DFT results

Ta₃Ru₃Ge₂Si [P6̄] by MACE-MPA-0 (machine-learned potential) -> elastic constant C44 94.82 GPa
molybdenum ditelluride (MoTe₂), sheet by HSE06@PBE -> ionization energy 5.0 eV
rock salt cesium chloride by PET-OMat-S (machine-learned potential) -> shear modulus (Hill average) 6.14 GPa, Young's modulus (Hill average) 15.88 GPa, elastic constant C11 27.31 GPa, elastic constant C12 5.55 GPa, elastic constant C44 4.10 GPa, Poisson's ratio (Hill average) 0.293; vs measured: CsCl (CsCl type, Pm-3m): shear modulus 9.91 GPa (293 K, Hill average from single-crystal constants, ultrasonic pulse); CsCl (Pm-3m): Young's modulus 25 GPa, Poisson's ratio 0.264 (isotropic value compiled from measured elastic data)
gallium(III) sulfide (Ga₂S₃), sheet by PBE (remark: doubtful; without LO-TO splitting) -> highest zone-center phonon frequency 327 cm-1